Simulation summary

AuCu3-type Bi3La by PBE+D3 → volume 31 Å³ per atom
silver zinc oxide Ag2ZnO2 (space group No. 14) by DFT-PBE → volume 15 Å³ per atom
potassium lanthanum zirconium oxide KLaZr2O6 (space group No. 123) by DFT-PBEsol → volume 14 Å³ per atom
dihydrogen monoxide (H2O) (space group No. 102) by r2SCAN+D3(BJ) (remark: doubtful) → volume 6 Å³ per atom [expt.: H2O (R-3): volume 8.45 Å³/atom (diffraction)]
ordered Ta0.5Nb0.5Mo (space group No. 10) by DFT-PBEsol → volume 16 Å³ per atom
sodium bromide (NaBr) (space group No. 221) by AM05 → volume 25 Å³ per atom [expt.: NaBr (Fm-3m): volume 26.65 Å³/atom (305 K, diffraction)]
hexagonal cadmium(II) telluride by Stillinger-Weber (force field) → volume 34 Å³ per atom [expt.: CdTe (F-43m): volume 34.01 Å³/atom (diffraction)]
trizinc diantimonide (Zn3Sb2) (space group No. 224), P = 3 GPa by WC → volume 24 Å³ per atom
cubic perovskite lead metastannate, P = 9 GPa by DFT-r2SCAN → volume 13 Å³ per atom [expt.: PbSnO3 (Fd-3m) at ambient pressure: volume 15.39 Å³/atom (diffraction)]
sodium bismuth oxide NaBiO2 (space group No. 99) by DFT-PBE → volume 17 Å³ per atom [expt.: NaBiO2 (C2/c): volume 15.60 Å³/atom (diffraction)]
vanadium rhenium sulfide V3ReS8 (space group No. 187), P = 0.5 GPa by PBE+D3(BJ) → volume 16 Å³ per atom
selenium disulphide (SeS2) (space group No. 5), ordering with P1 symmetry, 33% of pairs unlike by DFT (LDA) → volume 21 Å³ per atom